Ba3Al3P5 (R-3c): theory against experiment

Volume. Calculations give 27.04 Å³/atom with r2SCAN+rVV10. In the lab it is 26.99 Å³/atom (200 K, diffraction).

Density. Calculations give 3.62 g/cm³ with r2SCAN+rVV10. In the lab it is 3.624 g/cm³ (rhombohedral, 200 K, X-ray density).